Simulation summary

According to DFT-PBE, rhombohedral SnCoO3 (space group R-3, no. 148) (remark: not the ground state) has a volume of 11.9 Å³ per atom.
At the DFT-PBEsol level, NaCl-type YAs shows a Poisson's ratio (Hill average) of 0.232, a longitudinal speed of sound in a polycrystal of 5.200 km/s, a transverse speed of sound in a polycrystal of 3.071 km/s and an elastic Debye temperature of 352.4 K.
In the lab, unstrained TaP (I41md) shows a highest zone-centre phonon of 411 cm⁻¹ (single crystal, Raman at room temperature). According to DFT-PBE, hexagonal TaP (space group P-6m2, no. 187) (using the MoP cell parameters) (remark: without LO-TO splitting) has a top optical phonon of 409 cm⁻¹.
At the DFT-PBEsol level, orthorhombic SiO2 (space group Cmcm, no. 63) (+1% biaxial strain parallel to (100)) shows an energy relative to the unstrained cell of 0.988 meV/atom and a mean in-plane stress, positive in tension of 0.704 GPa.
At the DFT (LDA) level, tetragonal ordered CdTe0.5S0.5 (space group P4/mmm, no. 123) shows a mean Fermi velocity of 5.022 10⁵ m/s.
According to PET-OMat-S (machine-learned potential), trigonal TiSi3C4 (space group P3m1, no. 156) has a bulk modulus of 189 GPa.
According to DFT-HSE06, tetragonal Al2InF9 (space group P4/mmm, no. 123) (under 3 GPa) has a theoretical smallest direct gap of 7.965 eV.
At the HSE06@PBE level, CdZnSn2O6 (space group R3) (+2.25% shear strain between [1-100] and [0001]) shows a theoretical band gap of 2.99 eV.